Calculated properties

Within rev-vdW-DF2, titanium replacing calcium in AsCaNNi in P4/nmm, no. 129 (substituted fraction x = 1/8) (remark: doubtful: it includes the strain energy of another functional's geometry) is found to have a substitution energy of 0.65 eV. The (1 0 1) surface plane of Mo<sub>8</sub>W in I4/mmm, no. 139 (film 8.9 angstroms in thickness) was studied in HSE06, where its electronic density of states near the Fermi level (within about 0.2 eV) equals 0.551 states/eV per atom. Within rev-vdW-DF2, Br<sub>6</sub>Ga<sub>2</sub>Pb in R3, no. 146 is found to have a bulk modulus B of 10 GPa. Within GW (G0W0@r2SCAN), AlGaInO<sub>6</sub>Sc in R3, no. 146 is found to have a calculated bandgap of 4.62 eV. Within HSE06, tellurium replacing selenium in HgSe<sub>4</sub>SnTl<sub>2</sub> in I-42m, no. 121 (25% Te substitution) is found to have a calculated maximum bandgap in the neighbourhood of the Fermi energy of 1.192 eV and a calculated occupied-unoccupied gap of 1.192 eV. In experiments on undoped HgSe4SnTl2 (I-42m), the band gap is 1.26 eV. Ga8RhSe7 in C2/m (close pair) was studied in HSE06+D3(BJ), where its calculated maximum bandgap in the neighbourhood of the Fermi energy equals 0.209 eV and its calculated occupied-unoccupied gap equals 0.000 eV. A neutral tellurium-on-lead antisite defect (site 2 of 2) in O<sub>5</sub>Pb<sub>2</sub>Te in P-1, no. 2 (relative to the pure elements, supercell of 32 atoms) was studied in HSE06, where its ΔE<sub>f</sub> equals 0.12 eV. Within LDA, a neutral cadmium vacancy in CdMg<sub>2</sub>O<sub>6</sub>Sn<sub>3</sub> in Cm, no. 8 (relative to the pure elements, supercell of 48 atoms) (remark: doubtful: it includes the strain energy of another functional's geometry) is found to have a ΔE<sub>f</sub> of 4.26 eV. Within PBEsol, titanium replacing scandium (site 1 of 3) in Sc<sub>3</sub>Zr in C2/m, no. 12 (substituted fraction x = 1/24) is found to have a substitution energy of 0.19 eV. RhPt4 in R-3m was studied in r2SCAN, where its electronic density of states near the Fermi level (within about 0.4 eV) equals 1.498 states/eV per atom. Within r2SCAN+D3(BJ), a sheet of HfTeSe4 in P2/m (2 layers) is found to have an average nearest-neighbor distance of 2.697 Å, a separation of the outermost nuclei along the surface normal of 9.370 Å and a mean interlayer distance of 6.178 Å. Germanium replacing silicon in RuSi<sub>2</sub>V<sub>5</sub> in P-4m2, no. 115 (substituted fraction x = 1/8) was studied in PBEsol, where its substitution energy equals 0.61 eV.